Computed values

MgGeN$_{2}$ in P3m1, #156, +1.5% biaxial strain parallel to (0001) by HSE06 -> computed E$_{g}$^dir 1.237 eV; vs experimental value: MgGeN2 (Pna21): band gap 4.28 eV (film, optical transmittance)
rutile SnO2 in P42/mnm by LDA -> computed bandgap energy 1.1 eV; vs experimental value: band gap 3.7 eV (n-type)